Simulation summary

HSE06 run on BaSm₂Te₄ (space group Pnma) (remark: 4f levels left out) finished: calculated band gap = 1.34 eV
HSE06 run on CsNiCl3 (space group P63/mmc) finished: calculated band gap = 4.47 eV [expt.: optical gap = 3.51 eV (powder, diffuse reflectance)]
HSE06 run on Tl₂Ni₂TeO₆ (space group C2/m) finished: calculated band gap = 1.89 eV
HSE06 run on BaNiPu₂S₄ (space group Cmcm) finished: calculated band gap = 0.07 eV
HSE06 run on TlReF₆ (space group C2/m) finished: calculated band gap = 1.83 eV
HSE06 run on Cs₄PbO₃ (space group P2₁) finished: calculated band gap = 2.87 eV
r2SCAN run on LiYb₂Pt₂ (space group Immm) finished: calculated band gap = 0.00 eV
r2SCAN run on NaYRuH₆ (space group F4̄3m) finished: calculated band gap = 2.93 eV